First-principles data

Q: What does MS2 give for bcc Ba?
A: The B$_{0}$ is 8 GPa.
Measurements on it find a bulk modulus of 10.3 GPa (bcc, 298 K, annealed).

Q: What does HSE give for γ′-Ni$_{3}$Al (Pm$\bar{3}$m)?
A: The B$_{0}$ is 182 GPa.
Experiment gives it a bulk modulus of 171 GPa.

Q: What does PET-OMat, Reuss's bound at 300 K, on a structure that the potential relaxed and DFT didn't give for inverse spinel MgIn$_{2}$S$_{4}$ (Imma)?
A: The B$_{0}$ is 61 GPa.

Task: estimate the PBE0 result for auricupride (Cu$_{3}$Au).
Answer: B$_{0}$ 137 GPa
In the lab, it shows a bulk modulus of 152 GPa.

Task: estimate the PET-MAD, Reuss's bound at 300 K, on a structure that the potential relaxed and DFT didn't result for diamond-cubic Ge.
Answer: B$_{0}$ 58 GPa
Experiment gives it a bulk modulus of 77 GPa (298 K).

Task: estimate the PBE0 result for η′-Cu$_{6}$Sn$_{5}$.
Answer: B$_{0}$ 88 GPa
As measured, Cu6Sn5 (C2/c) has a bulk modulus of 84.4 GPa (ultrasonic pulse-echo).

Q: What does GGA-PBE give for scheelite ZrGeO$_{4}$?
A: The B$_{0}$ is 202 GPa.
When it is measured, the bulk modulus is 238 GPa (high-pressure angle-dispersive powder X-ray diffraction).

Task: estimate the HSEsol result for pyrite FeS$_{2}$ (Pa$\bar{3}$).
Answer: B$_{0}$ 156 GPa
Experimentally, FeS2 (Pa-3) has a bulk modulus of 143.7 GPa (pyrite, single crystal, 298 K, derived from single-crystal elastic constants).

Task: estimate the PBE+D3 result for CoP (Pnma).
Answer: B$_{0}$ 216 GPa

Q: What does rVV10 give for BaTiSi$_{3}$O$_{9}$ (P$\bar{6}$c2)?
A: The B$_{0}$ is 114 GPa.
Experiment gives it a bulk modulus of 117.9 GPa (benitoite, low-pressure hexagonal, single crystal, single-crystal X-ray diffraction compression).

Q: What does r²SCAN+rVV10 give for rock-salt CaTe (Fm-3m)?
A: The B$_{0}$ is 42 GPa.
When CaTe (Fm-3m) is measured, the bulk modulus is 41.8 GPa (rocksalt).

Task: estimate the r²SCAN result for Cr$_{2}$GeC MAX phase (P6$_{3}$/mmc).
Answer: B$_{0}$ 95 GPa
Measurements on it find a bulk modulus of 169 GPa (powder, synchrotron XRD in a diamond anvil cell to 48 GPa).

Q: What does rev-vdW-DF2 give for Ti$_{2}$AlN (P6$_{3}$/mmc)?
A: The B$_{0}$ is 160 GPa.
Measurements on it find a bulk modulus of 169 GPa (MAX phase).

Task: estimate the LAK result for Mg$_{2}$Si (Fm$\bar{3}$m).
Answer: B$_{0}$ 62 GPa
When it is measured, the bulk modulus is 55 GPa (Voigt average from measured stiffnesses).

Task: estimate the PBE0 result for zinc-blende AlAs.
Answer: B$_{0}$ 76 GPa
In the lab, it shows a bulk modulus of 74 GPa (zincblende).

Task: estimate the HSE06+D3 result for CoP$_{3}$ skutterudite.
Answer: B$_{0}$ 176 GPa
In experiments on it, the bulk modulus is 152 GPa (skutterudite).

Q: What does GGA-PBEsol give for Mg$_{3}$Al$_{2}$Si$_{3}$O$_{12}$ garnet?
A: The B$_{0}$ is 166 GPa.
Measurements on Mg3Al2Si3O12 (Ia-3d) find a bulk modulus of 175 GPa (garnet, 298 K, adiabatic).

Task: estimate the HSE06+D3 result for orthorhombic PbHfO$_{3}$ (Pbam).
Answer: B$_{0}$ 145 GPa
Experimentally, PbHfO3 (Pbam) has a bulk modulus of 142 GPa (orthorhombic perovskite).

Q: What does GGA-PBE give for chalcopyrite CuGaSe$_{2}$?
A: The B$_{0}$ is 60 GPa.
In the lab, it shows a bulk modulus of 71 GPa (chalcopyrite).

Task: estimate the BLYP result for A-type La$_{2}$O$_{3}$.
Answer: B$_{0}$ 107 GPa
In experiments on La2O3 (P-3m1), the bulk modulus is 113 GPa (A-type hexagonal).

Task: estimate the optB86b-vdW result for ScF$_{3}$ (Pm$\bar{3}$m).
Answer: B$_{0}$ 94 GPa
Measurements on it find a bulk modulus of 60 GPa (powder, high-pressure diffraction in silicone oil).

Task: estimate the HSE06+D3 result for LiAlSi$_{2}$O$_{6}$ (C2/c).
Answer: B$_{0}$ 153 GPa
Experiment gives it a bulk modulus of 117 GPa (spodumene, Reuss average from single-crystal elastic constants).

Q: What does PET-MAD, Reuss's bound at 300 K, on a structure that the potential relaxed and DFT didn't give for zircon-type LuPO4 (I41/amd)?
A: The B$_{0}$ is 137 GPa.
Measurements on it find a bulk modulus of 169.3 GPa (Hill average of elastic constants measured by Brillouin scattering).

Q: What does optB86b-vdW give for rock-salt CrN?
A: The B$_{0}$ is 263 GPa.
Experimentally, CrN (Fm-3m) has a bulk modulus of 257 GPa (powder, 300 K, synchrotron X-ray diffraction in a large-volume press).